Simulation summary

Compound & Symmetry & Case & Method & Remark & Result & experimental value \\
\hline
2H-SiC & P63mc & neutral Si vacancy, 36-atom cell & GFN1-xTB (tight binding) & - & calculated max. energy gap near E$_{F}$ 2.518 eV; calculated gap between the highest occupied and lowest unoccupied levels 0.000 eV & undoped SiC (2H, P63mc): band gap = 3.2 eV \\
ordered Hf$_{0.75}$Zr$_{0.25}$O$_{2}$ & #121 & - & PBE0 & - & calculated max. energy gap near E$_{F}$ 6.890 eV; calculated gap between the highest occupied and lowest unoccupied levels 6.890 eV & - \\
ordered WSe$_{1.25}$Te$_{0.75}$ & #156 & antimony substituting for tellurium (site 2 of 3), substituted fraction x = 1/9 & vdW-DF-cx & - & calculated max. energy gap near E$_{F}$ 0.408 eV; calculated gap between the highest occupied and lowest unoccupied levels 0.000 eV & - \\
ScBiSb2Se6 & - & Mn substituting for Sc in a sheet, 1 in 4 & DFT-r2SCAN & - & calculated max. energy gap near E$_{F}$ 0.749 eV; calculated gap between the highest occupied and lowest unoccupied levels 0.269 eV & - \\
Al$_{3}$N$_{8}$Ta$_{3}$ & #6 & neutral aluminum monovacancy (site 3 of 3), 42-atom supercell & r2SCAN0 & doubtful & calculated max. energy gap near E$_{F}$ 1.752 eV & - \\
antiferrodistortive O$_{3}$SrTi & - & - & DFT-PBEsol & - & calculated max. energy gap near E$_{F}$ 2.059 eV; calculated gap between the highest occupied and lowest unoccupied levels 2.059 eV & band gap = 3.22 eV (perovskite, single crystal, 8 K, photoluminescence) \\
GeN$_{4}$Si$_{2}$ & #11 & - & PBE+D3(BJ) & - & calculated max. energy gap near E$_{F}$ 3.713 eV; calculated gap between the highest occupied and lowest unoccupied levels 3.713 eV & - \\
ordered Hf$_{0.5}$Zr$_{0.5}$O$_{2}$ & #12 & - & DFT (LDA) & - & calculated max. energy gap near E$_{F}$ 4.023 eV; calculated gap between the highest occupied and lowest unoccupied levels 4.023 eV & - \\